DFT results

Task: estimate the DFT (r2SCAN) result for the 119Sn Mössbauer spectrum of Ba2Cu4SnGe3 (P-4m2).
Answer: δ(Sn) relative to CaSnO3 or SnO2 2.07 mm/s, quadrupole splitting (QS) at the Sn site 1.67 mm/s, electric field gradient (EFG) Vzz at tin nuclei -20.2 ×10²¹ V/m² and EFG asymmetry parameter η at the Sn site 0.00

Q: What does DFT (r2SCAN) give for tetragonal Au2PdSc3 (P4/mmm, #123)?
A: The ε2^inter(3 eV) is 6.5 and the ε2^inter(5 eV) is 10.

Q: What does DFT (r2SCAN) give for monoclinic IrPZr2 (P21/m, #11)?
A: The ρλ figure of merit along the worst transport axis is 24.1 ×10⁻¹⁶ Ω m².

Q: What does DFT (r2SCAN) give for monoclinic Nb2Se3 (C2/m, #12)?
A: The atomic volume is 20.8 Å^3/atom.
When Nb2Se3 (P21/m) is measured, the volume is 20.02 Å³/atom (diffraction).

Q: What does DFT (r2SCAN) give for Sc3RhGa5 (Amm2)?
A: The number of 3d electrons per scandium atom in filled states is 1.8, the barycentre of the filled part of the Sc 3d band referenced to the Fermi energy is -1.81 eV, the number of 4d electrons per rhodium atom in filled states is 8.4, the barycentre of the filled part of the Rh 4d band referenced to the Fermi energy is -2.74 eV, the number of 4s electrons per gallium atom in filled states is 1.1 and the barycentre of the filled part of the Ga 4s band referenced to the Fermi energy is -6.97 eV.

Q: What does DFT (r2SCAN) give for monoclinic Ba3ClN5OSi3 (Cc, #9)?
A: The mean Bader charge on barium atoms is 1.51 e, the mean Bader charge on silicon atoms is 3.19 e, the mean Bader charge on oxygen atoms is -1.70 e, the mean Bader charge on nitrogen atoms is -2.32 e and the mean Bader charge on chlorine atoms is -0.80 e.

Task: estimate the DFT (r2SCAN) result for ScZrAs2 (P4/mmm).
Answer: mean Bader charge on scandium atoms 1.64 e, mean Bader charge on zirconium atoms 1.73 e and mean Bader charge on arsenic atoms -1.69 e

Q: What does DFT (r2SCAN) give for Y3NiRh2 (P-3m1)?
A: The number of 4d electrons per yttrium atom in filled states is 2.1, the barycentre of the filled part of the Y 4d band referenced to the Fermi energy is -2.38 eV, the number of 3d electrons per nickel atom in filled states is 8.9, the barycentre of the filled part of the Ni 3d band referenced to the Fermi energy is -1.70 eV, the number of 4d electrons per rhodium atom in filled states is 8.4 and the barycentre of the filled part of the Rh 4d band referenced to the Fermi energy is -2.46 eV.